Relaxed structures from a DFT study of interstitial Cl in Sb2Se3 (Pnma)

They can include metastable forms and reference structures, such as a clean host or a free molecule. Learned potentials proposed many of the starting structures, and made any amorphous part.

A periodic cell (ClSb24Se36, charge -1), relaxed in r2SCAN+rVV10:
61
Lattice="0 0 -11.609 0 -11.9659 0 -12.0115 0 0" pbc="T T T"
Sb -4.123 -8.963 -11.231
Sb -4.25 -0.983 -11.158
Sb -4.252 -4.97 -11.146
Se -10.546 -5.038 -11.036
Se -10.545 -1.04 -11.031
Se -10.562 -9.025 -10.944
Se -6.525 -9.004 -10.303
Se -6.64 -5.031 -10.106
Se -6.644 -0.961 -10.118
Sb -11.874 -11.037 -9.741
Sb -11.871 -6.996 -9.738
Sb -11.753 -3.034 -9.738
Se -3.419 -10.946 -9.392
Se -3.449 -7.014 -9.383
Se -3.462 -2.978 -9.373
Se -9.73 -11.083 -8.138
Se -9.729 -6.887 -8.139
Se -9.592 -3.005 -8.119
Sb -5.603 -10.928 -7.696
Sb -5.641 -6.942 -7.686
Sb -5.632 -2.958 -7.74
Cl -7.601 -8.973 -7.39
Se -0.768 -8.97 -7.362
Se -0.76 -4.945 -7.295
Se -0.762 -1.025 -7.285
Sb -10.345 -8.988 -6.424
Se -4.368 -8.929 -6.397
Se -4.39 -4.902 -6.43
Se -4.388 -1.027 -6.415
Sb -10.362 -4.977 -6.31
Sb -10.36 -1.039 -6.314
Sb -1.778 -10.949 -5.377
Sb -1.78 -6.954 -5.38
Sb -1.824 -2.969 -5.374
Se -7.554 -3.034 -5.256
Se -7.464 -11.114 -5.19
Se -7.447 -6.882 -5.169
Se -11.406 -10.966 -4.34
Se -11.405 -6.977 -4.347
Se -11.447 -2.993 -4.31
Sb -6.357 -9.004 -3.827
Sb -6.339 -4.937 -3.799
Sb -6.353 -1.089 -3.819
Se -2.514 -8.957 -3.559
Se -2.548 -4.991 -3.548
Se -2.546 -0.964 -3.546
Se -8.551 -8.984 -2.302
Se -8.52 -4.963 -2.251
Se -8.526 -1.055 -2.263
Sb -0.314 -8.941 -2.066
Sb -0.342 -4.941 -2.067
Sb -0.334 -0.981 -2.075
Se -5.347 -10.996 -1.598
Se -5.334 -6.969 -1.581
Se -5.35 -2.993 -1.404
Se -1.528 -10.932 -0.728
Se -1.532 -6.942 -0.714
Se -1.555 -2.954 -0.685
Sb -7.694 -10.968 -0.467
Sb -7.686 -7.019 -0.467
Sb -7.749 -3.008 -0.411

A periodic cell (ClSb24Se36, charge +1), relaxed in r2SCAN+rVV10 with forces of up to 0.10 eV/Å left:
61
Lattice="0 0 -11.609 0 -11.9659 0 -12.0115 0 0" pbc="T T T"
Se -11.598 -1.968 -11.506
Sb -4.19 -8.825 -11.191
Sb -4.097 -0.856 -11.194
Sb -4.237 -4.874 -11.137
Se -10.413 -9.017 -10.909
Se -10.518 -5.16 -10.867
Cl -9.664 -0.454 -10.583
Se -6.47 -0.863 -10.186
Se -6.561 -8.849 -10.111
Se -6.606 -4.863 -10.077
Sb -11.709 -7.135 -9.652
Sb -11.497 -10.924 -9.378
Se -3.362 -10.843 -9.382
Se -3.393 -6.847 -9.351
Se -3.387 -2.88 -9.355
Sb -11.848 -3.419 -9.286
Se -9.529 -7.041 -7.999
Se -9.578 -3.054 -8.037
Se -9.389 -10.956 -7.825
Sb -5.56 -10.82 -7.834
Sb -5.59 -6.841 -7.82
Sb -5.579 -2.854 -7.839
Se -0.532 -9.125 -7.325
Se -0.634 -1.084 -7.25
Se -0.668 -5.155 -7.124
Se -4.403 -8.83 -6.445
Se -4.447 -4.829 -6.426
Se -4.439 -0.851 -6.442
Sb -10.166 -8.976 -6.177
Sb -10.265 -5.134 -6.13
Sb -10.276 -1.15 -6.133
Sb -1.779 -10.975 -5.444
Sb -1.769 -3.075 -5.362
Se -7.471 -10.868 -5.175
Sb -1.817 -7.01 -5.186
Se -7.501 -6.907 -5.216
Se -7.546 -2.918 -5.213
Se -11.416 -10.998 -4.287
Se -11.384 -7.026 -4.271
Se -11.398 -3.045 -4.253
Sb -6.304 -8.879 -3.83
Sb -6.378 -4.899 -3.838
Sb -6.346 -0.936 -3.845
Se -2.637 -1.009 -3.646
Se -2.462 -9.031 -3.49
Se -2.49 -5.034 -3.453
Se -8.48 -8.851 -2.27
Se -8.507 -0.87 -2.251
Sb -0.384 -0.781 -2.344
Se -8.534 -4.876 -2.233
Sb -0.275 -8.964 -1.914
Sb -0.243 -5.078 -1.915
Se -5.171 -10.847 -1.594
Se -5.315 -6.85 -1.493
Se -5.33 -2.885 -1.528
Se -1.549 -3.121 -0.709
Se -1.407 -10.931 -0.647
Se -1.504 -7.027 -0.583
Sb -7.544 -10.853 -0.519
Sb -7.702 -2.859 -0.473
Sb -7.699 -6.891 -0.449

A periodic cell (ClSb24Se36, charge +3), relaxed in r2SCAN+rVV10:
61
Lattice="0 0 -11.609 0 -11.9659 0 -12.0115 0 0" pbc="T T T"
Sb -4.25 -9.017 -11.205
Sb -4.258 -1.09 -11.173
Se -10.605 -8.842 -11.112
Se -10.54 -4.901 -11.056
Se -10.545 -0.898 -11.126
Sb -4.204 -5.074 -10.984
Se -6.638 -1.063 -10.051
Se -6.621 -8.985 -10.043
Se -6.663 -5.13 -10.033
Sb -11.762 -10.864 -9.779
Sb -11.784 -2.884 -9.815
Sb -11.796 -6.866 -9.738
Se -3.487 -11.004 -9.35
Se -3.492 -3.038 -9.288
Se -3.492 -6.995 -9.242
Se -9.528 -10.835 -8.269
Se -9.567 -6.875 -8.159
Se -9.573 -2.898 -8.206
Sb -5.738 -10.988 -8.036
Sb -5.719 -3.047 -7.738
Sb -5.675 -7.016 -7.632
Se -0.793 -0.837 -7.486
Se -0.742 -8.828 -7.417
Se -0.7 -4.832 -7.375
Sb -10.374 -0.947 -6.618
Sb -10.31 -8.811 -6.521
Se -4.648 -9.093 -6.375
Se -4.593 -0.99 -6.449
Se -4.517 -4.988 -6.347
Sb -10.375 -4.866 -6.252
Sb -2.1 -10.669 -5.554
Sb -1.805 -6.742 -5.472
Sb -1.783 -2.774 -5.507
Se -7.581 -7.074 -5.125
Se -7.528 -3.094 -5.114
Se -7.545 -11.199 -4.988
Cl -11.815 -10.72 -4.594
Se -11.429 -6.842 -4.402
Se -11.411 -2.836 -4.444
Sb -5.994 -1.309 -3.915
Sb -6.369 -5.116 -3.803
Se -2.606 -8.79 -3.661
Se -2.556 -4.794 -3.657
Se -2.536 -0.784 -3.691
Se -9.357 -11.94 -3.63
Sb -6.374 -8.958 -3.596
Se -8.588 -9.036 -2.169
Se -8.559 -5.078 -2.196
Sb -0.351 -4.817 -2.225
Se -8.096 -1.141 -2.062
Sb -0.435 -8.794 -2.012
Sb -0.433 -0.8 -2.008
Se -5.404 -7.054 -1.467
Se -5.322 -10.959 -1.372
Se -5.421 -3.075 -1.408
Se -1.576 -2.798 -0.766
Se -1.639 -10.785 -0.673
Se -1.577 -6.794 -0.748
Sb -7.842 -7.116 -0.482
Sb -7.665 -11.007 -0.199
Sb -7.732 -3.396 -0.187

A periodic cell (ClSb24Se36, charge +3), relaxed in r2SCAN+rVV10 with forces of up to 0.14 eV/Å left:
61
Lattice="0 0 -11.609 0 -11.9659 0 -12.0115 0 0" pbc="T T T"
Se -10.479 -1.045 -11.061
Se -10.452 -9.028 -11.029
Sb -4.12 -8.74 -10.975
Se -10.442 -5.021 -11.03
Sb -4.051 -4.907 -10.963
Sb -4.131 -0.814 -11.012
Se -6.59 -8.783 -10.072
Se -6.534 -4.874 -10.123
Se -6.578 -0.856 -10.036
Sb -11.634 -11.01 -9.666
Sb -11.611 -7.01 -9.677
Sb -11.694 -3.023 -9.738
Se -3.355 -2.847 -9.256
Se -3.462 -10.85 -9.177
Se -3.429 -6.851 -9.179
Se -9.505 -10.99 -8.051
Se -9.586 -2.996 -8.11
Sb -5.703 -3.037 -8.06
Se -9.494 -6.998 -8.045
Sb -5.788 -10.708 -7.938
Sb -5.723 -6.834 -7.545
Se -0.756 -4.992 -7.352
Se -0.723 -0.986 -7.382
Se -0.696 -8.976 -7.338
Se -4.421 -4.825 -6.456
Se -4.503 -8.857 -6.404
Se -4.896 -0.905 -6.406
Sb -10.341 -9.002 -6.262
Sb -10.397 -5.023 -6.313
Sb -10.377 -1.031 -6.329
Se -7.669 -3.561 -5.595
Se -7.24 -1.279 -5.562
Sb -1.802 -10.941 -5.407
Sb -1.771 -6.995 -5.411
Sb -1.776 -3.023 -5.397
Cl -7.572 -10.375 -5.118
Se -7.413 -6.847 -5.042
Se -11.45 -10.982 -4.35
Se -11.412 -6.98 -4.335
Se -11.416 -2.998 -4.338
Sb -6.214 -4.872 -3.757
Se -2.553 -8.972 -3.577
Sb -6.208 -8.749 -3.626
Se -2.522 -4.983 -3.592
Se -2.579 -0.985 -3.578
Sb -5.845 -0.794 -2.983
Se -8.477 -8.844 -2.192
Se -8.449 -4.797 -2.242
Se -8.345 -0.829 -2.172
Sb -0.405 -8.955 -2.008
Sb -0.364 -4.958 -2.05
Sb -0.423 -0.955 -2.006
Se -5.29 -6.862 -1.516
Se -5.286 -2.831 -1.365
Se -5.292 -10.752 -1.3
Se -1.564 -2.967 -0.667
Se -1.581 -10.926 -0.608
Se -1.538 -6.94 -0.63
Sb -7.74 -6.81 -0.524
Sb -7.757 -10.742 -0.261
Sb -7.749 -2.848 -0.329

A periodic cell (ClSb24Se36, charge +3), relaxed in r2SCAN+rVV10:
61
Lattice="0 0 -11.609 0 -11.9659 0 -12.0115 0 0" pbc="T T T"
Sb -4.243 -8.713 -11.198
Se -10.518 -1.182 -11.079
Sb -4.2 -0.802 -11.127
Se -10.536 -9.122 -11.045
Se -10.512 -5.168 -10.968
Sb -4.165 -4.823 -10.981
Se -6.626 -8.805 -10.056
Se -6.677 -4.76 -10.121
Se -6.607 -0.858 -10.081
Sb -11.708 -11.139 -9.751
Sb -11.776 -7.154 -9.698
Sb -11.753 -3.172 -9.743
Se -3.425 -10.818 -9.355
Se -3.551 -6.769 -9.27
Se -3.468 -2.827 -9.247
Se -9.515 -11.135 -8.143
Sb -5.688 -10.807 -8.072
Se -9.578 -7.164 -8.058
Se -9.586 -3.133 -8.104
Sb -5.704 -2.822 -7.75
Sb -5.782 -6.829 -7.599
Se -0.759 -9.154 -7.328
Se -0.71 -5.112 -7.307
Se -0.84 -1.1 -7.323
Sb -10.344 -9.117 -6.463
Se -4.557 -8.829 -6.469
Sb -10.389 -1.227 -6.45
Se -4.535 -4.814 -6.366
Se -4.605 -0.788 -6.402
Sb -10.398 -5.151 -6.169
Sb -2.148 -11.227 -5.51
Sb -1.814 -7.177 -5.391
Sb -1.813 -3.183 -5.421
Se -7.136 -10.756 -5.11
Se -7.573 -6.894 -5.147
Se -7.536 -2.871 -5.102
Cl -11.941 -11.096 -4.408
Se -11.427 -7.131 -4.324
Se -11.444 -3.131 -4.315
Se -9.139 -11.266 -4.072
Sb -6.369 -4.893 -3.888
Sb -6.075 -1.102 -3.699
Se -2.634 -9.096 -3.588
Sb -6.188 -8.668 -3.603
Se -2.563 -5.135 -3.581
Se -2.614 -1.151 -3.589
Se -8.49 -0.765 -2.292
Se -8.455 -8.765 -2.178
Sb -0.355 -5.093 -2.161
Se -8.535 -4.901 -2.198
Sb -0.477 -9.05 -2.002
Sb -0.428 -1.095 -1.936
Se -5.332 -2.834 -1.585
Se -5.322 -10.793 -1.451
Se -5.327 -6.761 -1.357
Se -1.559 -3.093 -0.684
Se -1.607 -11.055 -0.61
Se -1.557 -7.074 -0.639
Sb -7.78 -6.851 -0.423
Sb -7.615 -3.055 -0.375
Sb -7.682 -10.754 -0.328

A periodic cell (ClSb24Se36, charge +2, atomic moments summing to 0.7 μB), relaxed in r2SCAN+rVV10 with forces of up to 0.26 eV/Å left:
61
Lattice="0 0 -11.609 0 -11.9659 0 -12.0115 0 0" pbc="T T T"
Sb -4.241 -9.04 -11.279
Sb -4.279 -5.011 -11.295
Sb -4.25 -0.988 -11.27
Se -10.379 -8.943 -10.888
Se -10.388 -0.958 -10.881
Se -10.422 -4.947 -10.675
Se -6.627 -9.07 -10.222
Se -6.645 -5.032 -10.177
Se -6.628 -0.978 -10.219
Sb -11.597 -10.928 -9.662
Se -3.442 -10.998 -9.473
Se -3.499 -7.073 -9.49
Se -3.509 -2.971 -9.487
Sb -11.643 -6.982 -9.409
Sb -11.655 -2.904 -9.383
Sb -5.728 -7.175 -8.039
Sb -5.728 -2.814 -7.984
Se -9.558 -10.907 -7.923
Se -9.436 -6.984 -7.933
Se -9.434 -2.865 -7.928
Sb -5.567 -10.967 -7.794
Se -0.519 -4.925 -7.254
Se -0.621 -8.923 -7.079
Se -0.631 -0.945 -7.072
Se -4.328 -4.997 -7.034
Se -4.411 -8.956 -6.49
Se -4.396 -1.01 -6.505
Sb -10.174 -8.927 -6.069
Sb -10.155 -4.925 -6.145
Sb -10.189 -0.93 -6.073
Sb -1.51 -7.053 -5.328
Se -7.441 -6.997 -5.266
Se -7.417 -3.088 -5.283
Sb -1.531 -2.796 -5.266
Se -7.449 -11.041 -5.245
Sb -1.75 -10.891 -5.081
Se -4.187 -5.046 -4.773
Se -11.329 -10.905 -4.156
Se -11.205 -6.891 -4.208
Se -11.199 -2.957 -4.196
Sb -6.275 -9.018 -3.908
Sb -6.268 -1.075 -3.907
Sb -6.624 -5.046 -3.653
Se -2.428 -8.838 -3.402
Se -2.426 -0.98 -3.381
Cl -1.977 -4.853 -3.105
Se -8.517 -8.995 -2.375
Se -8.52 -1.076 -2.377
Se -8.821 -5.022 -2.125
Sb -0.181 -8.841 -1.857
Sb -0.179 -0.918 -1.848
Se -5.362 -11.007 -1.643
Se -5.419 -6.979 -1.613
Se -5.422 -3.088 -1.598
Sb -12.004 -4.864 -1.442
Sb -7.783 -11.033 -0.662
Se -1.407 -10.857 -0.574
Sb -7.776 -7.073 -0.466
Sb -7.778 -3.014 -0.454
Se -1.4 -6.878 -0.449
Se -1.386 -2.852 -0.411

A periodic cell (ClSb24Se36, charge +1), relaxed in r2SCAN+rVV10 with forces of up to 0.13 eV/Å left:
61
Lattice="0 0 -11.609 0 -11.9659 0 -12.0115 0 0" pbc="T T T"
Se -11.67 -1.916 -11.525
Sb -4.192 -8.881 -11.204
Sb -4.126 -0.906 -11.183
Sb -4.25 -4.923 -11.145
Se -10.434 -8.932 -10.894
Se -10.537 -5.084 -10.866
Cl -9.754 -0.317 -10.708
Se -6.497 -0.911 -10.167
Se -6.562 -8.894 -10.116
Se -6.618 -4.918 -10.079
Sb -11.725 -7.049 -9.642
Se -3.364 -10.887 -9.382
Sb -11.539 -10.849 -9.391
Se -3.396 -6.894 -9.353
Se -3.404 -2.93 -9.357
Sb -11.864 -3.332 -9.276
Se -9.577 -2.97 -8.061
Se -9.542 -6.962 -7.999
Se -9.411 -10.905 -7.86
Sb -5.56 -10.867 -7.834
Sb -5.586 -6.889 -7.833
Sb -5.593 -2.895 -7.834
Se -0.552 -9.053 -7.323
Se -0.644 -1.018 -7.257
Se -0.682 -5.072 -7.121
Se -4.41 -8.88 -6.439
Se -4.459 -4.878 -6.428
Se -4.437 -0.9 -6.447
Sb -10.179 -8.901 -6.192
Sb -10.279 -1.067 -6.165
Sb -10.28 -5.049 -6.127
Sb -1.795 -10.864 -5.42
Sb -1.783 -2.979 -5.363
Se -7.482 -10.922 -5.186
Se -7.52 -6.954 -5.214
Sb -1.829 -6.931 -5.211
Se -7.557 -2.963 -5.222
Se -11.418 -10.923 -4.292
Se -11.387 -6.965 -4.303
Se -11.415 -2.969 -4.257
Sb -6.352 -0.982 -3.861
Sb -6.322 -8.924 -3.835
Sb -6.387 -4.942 -3.848
Se -2.634 -0.93 -3.631
Se -2.46 -8.959 -3.489
Se -2.501 -4.979 -3.471
Sb -0.372 -0.699 -2.35
Se -8.495 -8.903 -2.27
Se -8.503 -0.913 -2.254
Se -8.546 -4.917 -2.238
Sb -0.266 -8.894 -1.898
Sb -0.267 -5.029 -1.916
Se -5.148 -10.893 -1.607
Se -5.327 -6.901 -1.503
Se -5.344 -2.934 -1.516
Se -1.594 -3.114 -0.711
Se -1.405 -10.858 -0.643
Se -1.522 -6.975 -0.582
Sb -7.52 -10.896 -0.527
Sb -7.723 -2.91 -0.479
Sb -7.709 -6.935 -0.448

A periodic cell (ClSb24Se36, charge +1), relaxed in r2SCAN+rVV10 with forces of up to 0.13 eV/Å left:
61
Lattice="0 0 -11.609 0 -11.9659 0 -12.0115 0 0" pbc="T T T"
Sb -4.297 -9.068 -11.219
Sb -4.371 -5.061 -11.206
Sb -4.332 -1.106 -11.229
Se -10.494 -8.85 -11.051
Se -10.453 -0.83 -10.978
Se -10.544 -4.858 -10.929
Se -6.688 -9.124 -10.211
Se -6.701 -1.068 -10.15
Se -6.735 -5.105 -10.127
Sb -11.736 -10.796 -9.83
Sb -11.715 -2.841 -9.595
Se -3.505 -7.101 -9.45
Se -3.446 -11.055 -9.443
Sb -11.687 -6.781 -9.426
Se -3.491 -3.085 -9.432
Se -9.577 -10.745 -8.081
Se -9.472 -6.847 -8.093
Se -9.495 -2.831 -8.106
Sb -5.689 -7.085 -7.87
Sb -5.583 -11.029 -7.832
Sb -5.649 -3.083 -7.809
Se -0.591 -4.85 -7.442
Se -0.603 -0.797 -7.353
Se -0.681 -8.65 -7.197
Se -4.452 -9.023 -6.458
Se -4.528 -5.145 -6.532
Se -4.44 -1.077 -6.462
Sb -10.253 -4.742 -6.28
Sb -10.189 -0.748 -6.317
Sb -10.229 -8.788 -6.218
Sb -1.734 -2.549 -5.585
Sb -1.71 -10.761 -5.411
Se -7.577 -7.136 -5.275
Se -7.548 -3.132 -5.272
Se -7.508 -11.135 -5.243
Sb -1.665 -6.919 -5.218
Se -11.288 -10.83 -4.425
Se -11.436 -2.915 -4.357
Se -11.293 -6.816 -4.223
Sb -6.382 -9.102 -3.887
Sb -6.432 -5.119 -3.904
Cl -3.607 -3.693 -3.923
Sb -6.377 -1.144 -3.809
Se -2.396 -8.936 -3.564
Se -2.364 -0.722 -3.641
Se -2.521 -5.636 -2.572
Se -8.574 -9.082 -2.337
Se -8.612 -5.072 -2.284
Se -8.59 -1.129 -2.315
Sb -0.098 -8.909 -2.058
Sb -0.196 -0.818 -1.997
Sb -0.114 -4.705 -1.901
Se -5.401 -11.103 -1.628
Se -5.441 -7.084 -1.556
Se -5.511 -3.101 -1.464
Se -1.421 -6.936 -0.777
Se -1.458 -10.826 -0.701
Se -1.464 -2.723 -0.691
Sb -7.767 -11.097 -0.511
Sb -7.812 -7.12 -0.508
Sb -7.873 -3.105 -0.431

A periodic cell (ClSb24Se36, charge +3), relaxed in r2SCAN+rVV10:
61
Lattice="0 0 -11.609 0 -11.9659 0 -12.0115 0 0" pbc="T T T"
Sb -4.286 -0.802 -11.25
Sb -4.188 -8.874 -11.179
Sb -4.342 -5.072 -11.18
Se -10.377 -1.126 -10.98
Se -10.437 -9.107 -10.942
Se -10.419 -5.109 -10.94
Se -6.638 -8.782 -10.251
Se -6.65 -0.867 -10.133
Se -6.634 -4.844 -9.96
Sb -11.563 -3.116 -9.675
Sb -11.52 -11.076 -9.582
Se -3.538 -10.792 -9.403
Sb -11.614 -7.091 -9.443
Se -3.46 -6.917 -9.373
Se -3.5 -2.762 -9.247
Se -9.366 -11.094 -8.008
Sb -5.81 -10.591 -8.014
Se -9.408 -7.131 -8.021
Se -9.363 -3.139 -8.001
Sb -5.939 -3.057 -7.919
Sb -5.63 -6.842 -7.684
Se -2.932 -1.317 -7.422
Se -0.545 -9.099 -7.263
Se -0.517 -5.106 -7.275
Cl -0.059 -1.136 -7.156
Se -4.415 -8.847 -6.454
Se -4.471 -4.817 -6.469
Se -4.929 -0.644 -6.445
Sb -10.161 -9.178 -6.196
Sb -10.151 -5.184 -6.183
Sb -9.848 -1.253 -6.077
Sb -1.577 -7.079 -5.422
Se -7.459 -6.934 -5.217
Se -7.412 -2.916 -5.157
Sb -1.637 -11.045 -5.139
Se -7.392 -10.937 -5.141
Sb -1.554 -3.165 -5.118
Se -11.213 -11.137 -4.278
Se -11.263 -7.087 -4.285
Se -11.099 -3.085 -4.241
Sb -6.181 -8.931 -3.995
Sb -6.265 -4.936 -3.871
Se -2.405 -9.102 -3.535
Se -2.397 -5.069 -3.489
Se -2.454 -1.123 -3.451
Sb -6.275 -0.992 -3.541
Se -8.499 -4.88 -2.352
Se -8.42 -8.829 -2.325
Se -8.536 -0.899 -2.235
Sb -0.218 -9.061 -1.871
Sb -0.227 -5.088 -1.861
Sb -0.269 -1.072 -1.838
Se -5.339 -10.858 -1.529
Se -5.263 -6.788 -1.454
Se -5.369 -2.907 -1.514
Se -1.47 -11.018 -0.55
Se -1.49 -7.067 -0.625
Sb -7.79 -6.889 -0.639
Se -1.447 -3.079 -0.515
Sb -7.774 -2.88 -0.476
Sb -7.713 -10.789 -0.402

A periodic cell (ClSb24Se36, charge +3), relaxed in r2SCAN+rVV10 with forces of up to 0.15 eV/Å left:
61
Lattice="0 0 -11.609 0 -11.9659 0 -12.0115 0 0" pbc="T T T"
Sb -4.245 -9.032 -11.344
Sb -4.269 -5 -11.269
Sb -4.256 -1.04 -11.08
Se -10.462 -9.088 -10.996
Se -10.483 -5.087 -10.957
Se -10.504 -1.115 -10.97
Se -6.707 -9.105 -10.321
Se -6.729 -5.05 -10.22
Se -6.687 -0.995 -10.071
Sb -11.629 -11.057 -9.586
Sb -11.621 -7.096 -9.597
Sb -11.668 -3.103 -9.563
Se -3.532 -10.988 -9.412
Se -3.684 -7.063 -9.409
Se -3.578 -3.07 -9.366
Sb -6.201 -7.104 -8.626
Se -9.465 -11.061 -8.037
Sb -5.78 -11.105 -7.966
Se -9.469 -7.071 -8.027
Se -9.495 -3.074 -8.027
Sb -5.803 -2.997 -7.829
Se -0.601 -9.039 -7.267
Se -0.616 -5.066 -7.26
Se -0.621 -1.078 -7.28
Se -4.58 -1.039 -6.55
Cl -4.453 -9.498 -6.454
Sb -10.251 -9.123 -6.202
Sb -10.249 -5.047 -6.221
Sb -10.253 -1.089 -6.216
Se -4.816 -6.614 -6.028
Se -4.333 -4.35 -6.03
Sb -1.703 -11.034 -5.34
Sb -1.675 -7.036 -5.269
Sb -1.6 -3.035 -5.284
Se -7.536 -11.005 -5.183
Se -7.147 -6.95 -5.183
Se -7.589 -3.055 -5.159
Se -11.337 -11.05 -4.287
Se -11.238 -3.06 -4.25
Se -11.313 -7.073 -4.244
Sb -6.303 -1.05 -4.045
Sb -6.244 -9.167 -3.671
Se -2.535 -9.045 -3.552
Se -2.532 -1.06 -3.557
Se -2.465 -5.052 -3.504
Sb -6.318 -4.836 -3.547
Se -8.572 -9.022 -2.418
Se -8.607 -1.06 -2.422
Se -8.66 -5.027 -2.335
Sb -0.387 -9.014 -1.951
Sb -0.344 -5.037 -1.892
Sb -0.407 -1.04 -1.924
Se -5.438 -11.043 -1.551
Se -5.444 -7.02 -1.562
Se -5.489 -3.013 -1.452
Sb -7.899 -11.124 -0.641
Se -1.572 -10.998 -0.583
Sb -7.895 -7.077 -0.604
Se -1.552 -7.021 -0.562
Sb -7.98 -2.972 -0.626
Se -1.582 -3.037 -0.583

A periodic cell (ClSb24Se36, charge +2, atomic moments summing to 0.7 μB), relaxed in r2SCAN+rVV10 with forces of up to 0.12 eV/Å left:
61
Lattice="0 0 -11.609 0 -11.9659 0 -12.0115 0 0" pbc="T T T"
Se -1.29 -4.112 -11.607
Sb -4.216 -8.977 -11.158
Sb -4.325 -4.968 -11.071
Se -10.645 -1.171 -11.062
Se -10.398 -9.094 -10.985
Sb -4.424 -1.001 -11.032
Cl -10.342 -5.198 -10.821
Se -6.586 -8.962 -10.097
Se -6.71 -5.01 -10.02
Se -6.799 -0.988 -9.967
Sb -11.668 -11.085 -9.722
Sb -11.576 -7.172 -9.469
Se -3.363 -6.948 -9.374
Se -3.412 -10.979 -9.35
Sb -11.606 -2.993 -9.291
Se -3.494 -2.978 -9.318
Se -9.431 -11.098 -8.176
Se -9.353 -7.047 -8.092
Se -9.321 -3.098 -8.057
Sb -5.591 -10.939 -7.755
Sb -5.529 -6.937 -7.764
Sb -5.651 -2.963 -7.694
Se -0.474 -8.954 -7.449
Se -0.476 -1.149 -7.443
Se -0.505 -5.061 -7.315
Sb -10.082 -9.157 -6.371
Se -4.373 -8.943 -6.416
Se -4.4 -4.938 -6.367
Se -4.434 -0.967 -6.41
Sb -10.097 -1.082 -6.265
Sb -10.122 -5.111 -6.201
Sb -1.703 -10.874 -5.401
Sb -1.65 -7.046 -5.4
Sb -1.622 -3.06 -5.431
Se -7.498 -10.999 -5.182
Se -7.482 -7.012 -5.184
Se -7.514 -3.025 -5.154
Se -11.261 -11.05 -4.534
Se -11.239 -7.081 -4.387
Se -11.26 -3.043 -4.356
Sb -6.324 -9.003 -3.794
Sb -6.366 -5.028 -3.77
Sb -6.372 -1.022 -3.758
Se -2.418 -0.888 -3.74
Se -2.3 -9.029 -3.579
Se -2.333 -5.045 -3.576
Se -8.49 -8.975 -2.246
Sb -0.091 -5.279 -2.194
Se -8.545 -4.999 -2.212
Se -8.55 -0.993 -2.211
Sb -0.257 -0.866 -2.071
Sb -0.045 -9.09 -1.895
Se -5.333 -10.977 -1.48
Se -5.314 -6.977 -1.502
Se -5.463 -2.968 -1.412
Se -2.224 -2.358 -1.174
Se -1.326 -7.154 -0.76
Se -1.472 -10.906 -0.69
Sb -7.716 -10.952 -0.416
Sb -7.682 -6.987 -0.408
Sb -7.835 -2.999 -0.37

A periodic cell (ClSb24Se36, charge +1), relaxed in r2SCAN+rVV10:
61
Lattice="0 0 -11.609 0 -11.9659 0 -12.0115 0 0" pbc="T T T"
Se -11.757 -1.952 -11.49
Sb -4.183 -8.841 -11.182
Sb -4.114 -0.872 -11.177
Sb -4.245 -4.883 -11.112
Se -10.412 -8.983 -10.912
Se -10.513 -5.143 -10.887
Cl -9.755 -0.393 -10.712
Se -6.485 -0.875 -10.156
Se -6.55 -8.86 -10.096
Se -6.619 -4.883 -10.052
Sb -11.708 -7.108 -9.658
Sb -11.511 -10.908 -9.415
Se -3.351 -10.858 -9.371
Se -3.386 -6.861 -9.335
Sb -11.846 -3.423 -9.28
Se -3.397 -2.898 -9.339
Se -9.565 -3.028 -8.065
Se -9.523 -7.014 -8.009
Se -9.39 -10.964 -7.868
Sb -5.548 -10.836 -7.822
Sb -5.58 -6.862 -7.807
Sb -5.588 -2.867 -7.819
Se -0.539 -9.102 -7.328
Se -0.633 -1.074 -7.26
Se -0.665 -5.141 -7.116
Se -4.399 -8.847 -6.425
Se -4.449 -4.843 -6.412
Se -4.429 -0.867 -6.429
Sb -10.165 -8.964 -6.215
Sb -10.266 -1.131 -6.166
Sb -10.26 -5.117 -6.127
Sb -1.774 -10.955 -5.439
Sb -1.757 -3.058 -5.36
Se -7.472 -10.891 -5.172
Sb -1.806 -7.005 -5.202
Se -7.505 -6.923 -5.199
Se -7.547 -2.931 -5.204
Se -11.396 -10.972 -4.308
Se -11.364 -7.02 -4.298
Se -11.384 -3.029 -4.26
Sb -6.308 -8.898 -3.817
Sb -6.373 -4.914 -3.834
Sb -6.341 -0.948 -3.845
Se -2.594 -0.99 -3.627
Se -2.446 -9.019 -3.491
Se -2.489 -5.036 -3.469
Sb -0.319 -0.745 -2.37
Se -8.483 -8.871 -2.26
Se -8.527 -4.888 -2.22
Se -8.492 -0.882 -2.238
Sb -0.254 -8.936 -1.92
Sb -0.258 -5.067 -1.907
Se -5.153 -10.86 -1.582
Se -5.313 -6.869 -1.488
Se -5.33 -2.9 -1.5
Se -1.365 -10.915 -0.662
Se -1.637 -3.185 -0.694
Se -1.505 -7.025 -0.585
Sb -7.529 -10.864 -0.51
Sb -7.703 -2.878 -0.455
Sb -7.693 -6.903 -0.438
